| formula | space group | method | remark | result | lab value |
|---|---|---|---|---|---|
| tetragonal ZrFe4Al8 | No. 139 | r2SCAN | - | largest atomic moment 1.89 μB; magnetisation 0.40 T; size of the spin polarisation at Fermi level 8 %; lead of parallel spins over the best other order 14 meV per magnetic atom | - |
| hexagonal TiMoN2 | No. 187 | r2SCAN | the magnetic order is undecided | largest atomic moment 0.16 μB; magnetisation 0.10 T; size of the spin polarisation at Fermi level 24 %; lead of parallel spins over the best other order 0.2 meV per magnetic atom | - |
| tetragonal BaCu2V2O8 | No. 122 | r2SCAN+U | - | largest atomic moment 0.71 μB; magnetisation 0.00 T; lead of parallel spins over the best other order -13 meV per magnetic atom | - |
| monoclinic Er2Mn2C3 | No. 12 | r2SCAN | 4f moments left out | largest atomic moment 1.73 μB; magnetisation 0.00 T; size of the spin polarisation at Fermi level 0.00 %; lead of parallel spins over the best other order -118 meV per magnetic atom | - |
| monoclinic La4OsSi | No. 15 | r2SCAN | the magnetic order is undecided | largest atomic moment 0.08 μB; magnetisation 0.03 T; size of the spin polarisation at Fermi level 9 % | - |
| zinc-blende cobalt(II) oxide | - | r2SCAN+U+rVV10 | - | largest atomic moment 2.43 μB; magnetisation 0.00 T; lead of parallel spins over the best other order -95 meV per magnetic atom | CoO (Fm-3m): ordered moment 3.8 μB (for Co, bulk) |
| orthorhombic Sc2Zr2Co2In5 | No. 55 | r2SCAN | - | largest atomic moment 1.23 μB; magnetisation 0.00 T; size of the spin polarisation at Fermi level 0.00 %; lead of parallel spins over the best other order -58 meV per magnetic atom | - |
| monoclinic gadolinium oxyorthosilicate | No. 15 | r2SCAN | - | largest atomic moment 6.85 μB; magnetisation 0.00 T; lead of parallel spins over the best other order -3 meV per magnetic atom | - |
| tetragonal manganese orthosilicate | No. 122 | r2SCAN | - | largest atomic moment 4.01 μB; magnetisation 0.00 T; lead of parallel spins over the best other order -81 meV per magnetic atom | Mn2SiO4 (tephroite, Pnma): ordered moment 2.56 μB (single crystal, for Mn, 20 K, M1 site, antiferromagnetic component, in applied magnetic field, polarized neutron diffraction) |
| monoclinic lithium chromium pyrophosphate | No. 4 | r2SCAN+U | the magnetic order is undecided | largest atomic moment 2.43 μB; magnetisation 0.28 T; lead of parallel spins over the best other order 0.0 meV per magnetic atom | - |
| rhombohedral Pr4N3 | No. 166 | PBEsol | 4f moments left out | largest atomic moment 0.03 μB; magnetisation 0.03 T; size of the spin polarisation at Fermi level 23 % | - |
| cubic trinickel tetrasulfide | No. 227 | r2SCAN | - | largest atomic moment 0.47 μB; magnetisation 0.03 T; size of the spin polarisation at Fermi level 60 % | - |
| rhombohedral Fe6Ga | No. 166 | r2SCAN | - | largest atomic moment 2.77 μB; magnetisation 2.13 T; size of the spin polarisation at Fermi level 21 %; lead of parallel spins over the best other order 67 meV per magnetic atom | - |
| triclinic Bi2FeGaO6 | No. 1 | r2SCAN+U | - | largest atomic moment 3.77 μB; magnetisation 0.00 T; lead of parallel spins over the best other order -78 meV per magnetic atom | - |
| cubic Ca6VO8 | No. 225 | r2SCAN+U | the magnetic order is undecided | largest atomic moment 0.83 μB; magnetisation 0.06 T; lead of parallel spins over the best other order 0.0 meV per magnetic atom | - |
| orthorhombic Ni3MnO6 | No. 65 | r2SCAN+U | - | largest atomic moment 3.41 μB; magnetisation 0.61 T; size of the spin polarisation at Fermi level 100 %; lead of parallel spins over the best other order 35 meV per magnetic atom | - |
| orthorhombic Ni4TiGeO8 | No. 71 | r2SCAN+U | - | largest atomic moment 1.67 μB; magnetisation 0.00 T; lead of parallel spins over the best other order -91 meV per magnetic atom | - |
| orthorhombic Ba2Ag3Ga | No. 44 | r2SCAN+rVV10 | - | largest atomic moment 0.10 μB; magnetisation 0.04 T; size of the spin polarisation at Fermi level 14 % | - |
| monoclinic CaFeSi2O6 | No. 15 | r2SCAN+U | - | largest atomic moment 3.48 μB; magnetisation 0.00 T; lead of parallel spins over the best other order -2 meV per magnetic atom | - |
| cubic Mg3MnSe4 | No. 215 | r2SCAN+rVV10 | - | largest atomic moment 4.32 μB; magnetisation 0.00 T; lead of parallel spins over the best other order -4 meV per magnetic atom | - |
| tetragonal Cu2MnSiS4 | No. 82 | r2SCAN | - | largest atomic moment 4.12 μB; magnetisation 0.00 T; lead of parallel spins over the best other order -8 meV per magnetic atom | Cu2MnSiS4 (Pmn21): ordered moment 4.1 μB (for Mn, 2 K, neutron powder diffraction) |
| rhombohedral Bi6NpO12 | No. 148 | r2SCAN | the magnetic order is undecided | largest atomic moment 1.03 μB; magnetisation 0.04 T; lead of parallel spins over the best other order 0.0 meV per magnetic atom | - |
| cubic CdMn7O12 | No. 204 | r2SCAN | - | largest atomic moment 3.36 μB; size of the spin polarisation at Fermi level 100 % | - |
| orthorhombic Cr3Rh7 | No. 38 | r2SCAN | the magnetic order is undecided | largest atomic moment 2.59 μB; magnetisation 0.11 T; size of the spin polarisation at Fermi level 2 %; lead of parallel spins over the best other order -80 meV per magnetic atom | - |